Formula & Symmetry & System & Method & Result & lab value \\
\hline
MnAc$_{2}$O$_{2}$Se$_{2}$ & P$\bar{1}$, no. 2 & neutral O$_\text{i}$, supercell of 28 atoms & RS-DDH & calculated largest energy gap near the Fermi level 2.623 eV; calculated electronic gap between occupied and empty levels 2.623 eV; net magnetic moment of the simulation cell (spin only) 0.000 Bohr magnetons; largest local magnetic moment (spin contribution) 4.197 Bohr magnetons & - \\
Al$_{2}$BaO$_{4}$ & P6$_{3}$22, no. 182 & - & r2SCAN0 & calculated largest energy gap near the Fermi level 6.651 eV; calculated electronic gap between occupied and empty levels 6.651 eV & Al2BaO4 (P63): optical gap 6.5 eV (roughly, at 10 K, by ultraviolet excitation spectroscopy, on a powder) \\